Simulation summary

[DFT-HSE06] tetragonal FeZn (101) surface [P4/mmm], t_film = 10.5 Å: computed band gap Eg = 0.00 eV
[DFT-r2SCAN] FrLi2As, (010) surface slab, ~14 Å thick, indexed on the ordered crystal's axes, outermost Li replaced by In: computed band gap Eg = 0.83 eV
[DFT-HSE06] orthorhombic La2Rh2Ga (110) surface [Cmce], t_film = 5.1 Å: computed band gap Eg = 0.00 eV
[WC] tetragonal Hf5Ru4In (101) surface [P4/mmm], t_film = 9.4 Å: computed band gap Eg = 0.00 eV
[HSE12s+SOC] tetragonal ScAsTe (100) surface [P4/nmm], t_film = 7.8 Å: computed band gap Eg = 0.00 eV
[SOGGA] rhombohedral MgNi4P2 (10-11) surface [R-3m], t_film = 9.7 Å: computed band gap Eg = 0.00 eV
[WC] monoclinic Ag2In2Se3S [Pc]: computed band gap Eg = 0.27 eV
[DFT-r2SCAN] cubic Pt3Au [Pm-3m]: computed band gap Eg = 0.00 eV
[DFT-PBEsol] tetragonal TiMoWO9 [P4mm]: computed band gap Eg = 0.00 eV
[DFT-HSE06] cubic ordered Sc0.25Al0.75N [P-43m]: computed band gap Eg = 4.47 eV
[OFR2] monoclinic Mg2Pd2In3 [C2/m]: computed band gap Eg = 0.00 eV
[DFT-HSE06] monoclinic PbSn5Te6 [C2/m]: computed band gap Eg = 0.41 eV
[r2SCAN+rVV10] V2CuGa [P21/m]: computed band gap Eg = 0.00 eV
[HSE06+D3(BJ)] orthorhombic ordered Mo0.75W0.25Se2 [Imm2]: computed band gap Eg = 1.38 eV
[HLE16] orthorhombic cobalt phosphoselenide [Pbca]: computed band gap Eg = 0.41 eV
[PBEsol+DMFT] tetragonal KMnSb (100) surface [P4/nmm], t_film = 4.5 Å (remark: not the ground state): computed band gap Eg = 0.00 eV
[DFT-HSE06] tetragonal Zr5Rh4Cu (110) surface [P4/mmm], t_film = 9.3 Å: computed band gap Eg = 0.00 eV
[DFT-PBEsol] Sc2ZrGa2, (101) surface slab, ~12 Å thick, indexed on the ordered crystal's axes, outermost Ga replaced by Sn: computed band gap Eg = 0.00 eV
[DFT-HSE06] hexagonal VMo2CrN4 (11-20) surface [P-6m2], t_film = 6.9 Å: computed band gap Eg = 0.00 eV
[DFT-r2SCAN] orthorhombic Ti2Pt3 (010) surface [Cmcm], t_film = 7.1 Å: computed band gap Eg = 0.00 eV
[HSE06+D3] InSbSeTe2 [R-3m]: computed band gap Eg = 0.67 eV
[DFT-HSE06] monoclinic ZrTi4Ir (010) surface [C2/m], t_film = 9.0 Å: computed band gap Eg = 0.00 eV
[rVV10] trigonal MgMn2O8 [P-3m1], 2D sheet, 2 ML: computed band gap Eg = 1.63 eV
[HSEsol] La3PSe2 [Immm], (001) surface, 12.8 Å film: computed band gap Eg = 0.00 eV
[DFT-HSE06] monoclinic Zn3SeTe2 [Cc]: computed band gap Eg = 2.08 eV
[HISS] La3B2N4, (100) surface slab, ~7 Å thick, outermost La replaced by Y: computed band gap Eg = 0.00 eV
[DFT-PBEsol] hexagonal Co2AgAl (11-20) surface [P-6m2], t_film = 4.0 Å: computed band gap Eg = 0.00 eV
[DFT-HSE06] trigonal Sc3Rh2 [P-3m1]: computed band gap Eg = 0.00 eV
[DFT-HSE06] Nb3MoRu2 [Cmmm], (010) surface, 13.4 Å film: computed band gap Eg = 0.00 eV
[DFT-HSE06] tetragonal Ba2ThS6 (100) surface [P42/nmc], t_film = 10.9 Å: computed band gap Eg = 2.19 eV [experimental value: bulk Ba2ThS6 (P42/nmc): band gap 2.46 eV (optical measurement)]
[DFT-HSE06] CoNiCu2 [P-6m2], (11-20) surface, 7.4 Å film: computed band gap Eg = 0.00 eV
[DFT-HSE06] orthorhombic Au4CuGa (100) surface [Cmmm], t_film = 8.3 Å: computed band gap Eg = 0.00 eV